Calculated properties

Calculations on Sn4Se3S5 in Cm with PET-OMAD-S+D3(BJ) (machine-learned potential) yield an E_form of -0.5 eV/atom.
With MACE-MPA-0 (machine-learned potential), we obtain for TaSi2 in Fm-3m a volume of 19 Å3/atom. Experiment gives TaSi2 (P6422) a volume of 14.47 Å³/atom (diffraction).